When cubic Laves phase Cr₂Nb (biaxially strained by +1.5% in the (001) plane) is calculated with AM05, the lowest ω_opt(Γ) (< 0 if imaginary) is 187.3 cm⁻¹.
When YSc2AlN4 (R-3m) (-0.8% biaxial strain in the (10-10) plane) is calculated with M06-SX, the computed minimum direct band gap is 2.623 eV.
When VSi₂ (#225) is calculated with rSCAN (remark: doubtful: it includes the strain energy of another functional's geometry), the formation energy per atom is 0.27 eV atom⁻¹. As measured, VSi2 (P6422) has a formation enthalpy of -112.4 kJ/mol (powder, high-temperature calorimetry).
We ran DFT-r2SCAN on NiFe₂Re (#123) (at p = 2.5 GPa) and found that its length of lattice vector a is 3.555 Å, its c-axis length is 3.722 Å, its theoretical density is 12.59 g cm⁻³ and its mean nearest-neighbor separation is 2.514 Å.
We ran PBEsol on HSE06 bands + SOC on InAlPAs (P3m1) (-3% uniaxial strain along [1-100]) and found that its μn (directional avg., T = 300 K) is 257.6 cm² V⁻¹ s⁻¹, its electron mobility μe at 300 K averaged over directions normal to the stress axis is 328.3 cm² V⁻¹ s⁻¹, its μh (300 K, directional average) is 280.1 cm² V⁻¹ s⁻¹, its longitudinal hole mobility μh (along the stress, T = 300 K) is 568.5 cm² V⁻¹ s⁻¹ and its average hole mobility perpendicular to the stress at 300 K is 136.0 cm² V⁻¹ s⁻¹.
When W (#223) (biaxially strained by +1.2% in the (110) plane) is calculated with DFT-r2SCAN, the lowest ω_opt(Γ) (< 0 if imaginary) is 95.95 cm⁻¹.
When MnP-type VS (biaxially strained by +1% in the (001) plane) is calculated with vdW-DF2, the cell volume per atom is 15.5 Å3/atom. When unstrained VS (Pnma) is measured, the volume is 14.11 Å³/atom (diffraction).
We ran DFT-r2SCAN on VNbO₅ (#129) (at p = 6 GPa) and found that its cell volume per atom is 12.7 Å3/atom.